Task: estimate the WC result for tetragonal MnFe2Si (#123).
Answer: magnetization M 1.35 μ_B/atom
Measurements on MnFe2Si (Fm-3m) find a saturation moment per atom of 0.625 μB (isothermal magnetization at 100 K).